Simulation summary

HSE06 gives Pb3SeTe2 (Immm) (at the lattice parameters of Ba3SeTe2) a calculated smallest direct gap of 1.377 eV.
SOGGA gives TaW2 (Fd-3m) a density of states within about 0.2 eV of the Fermi level of 0.892 states/eV per atom.
PET-OMat-S (machine-learned potential) predicts that Ag2NiCu (P4/mmm) (remark: without LO-TO splitting) has a highest zone-center phonon frequency of 218 cm⁻¹.
PET-OMat-S (machine-learned potential) predicts that Ni2SnPb7 (C2) has a highest zone-centre vibration of the computed cell of 164.6 cm⁻¹.
PET-OMat-S (machine-learned potential) predicts that NbNi4 (I4/m) has a lowest optical phonon at the zone centre (negative if imaginary) of 170.2 cm⁻¹.
MACE-MPA-0 (machine-learned potential) predicts that Ga3BN3As (P3m1) (remark: without LO-TO splitting) has a highest zone-center phonon frequency of 762 cm⁻¹.
GAM predicts that Sc2Au2CuZnAl2 (P-4m2) has a formation energy of -0.36 eV per atom.
HSE06 predicts that L12 NbRu3 (Pm-3m) (under uniaxial strain of -1% in the [001] direction) has a lowest optical phonon at the zone centre (negative if imaginary) of 132.1 cm⁻¹.
In the lab, unstrained In (I4/mmm) shows a band gap of 0 eV (a metal, no gap). HSE06 predicts that In (indium) (I4/mmm) (+3% (100) biaxial strain) has a calculated band gap of 0.00 eV.
r2SCAN predicts that MgCdHg2S4 (P3m1) (at the lattice parameters of MgCdHg2Se4) has a calculated band gap of 0.50 eV.
DD-r²SCANH gives HfSnO4 (Cmmm) (+1% (001) biaxial strain) a calculated smallest direct gap of 4.945 eV.
HSE06 gives InAl5As3Sb3 (P3m1) (-1% (11-20) biaxial strain) a calculated smallest direct gap of 1.050 eV, an energy relative to the unstrained cell of 2.196 meV/atom and a mean in-plane stress, positive in tension of -1.312 GPa.
optB88-vdW gives Lu2SiSe (R-3m) a formation energy of -1.25 eV per atom.
HSE06 predicts that tetragonal scheelite bismuth vanadate (I4_1/a) (+3% (110) biaxial strain) has a calculated band gap of 3.54 eV.
PBEsol predicts that Cd3Hg3Se2Te3S (Cm) has a formation energy of -0.31 eV per atom.
In experiments on Lu2O3 (Ia-3), the band gap is 5.5 eV (optical edge). HSE06 predicts that B-type lutetium oxide has a calculated band gap of 5.69 eV.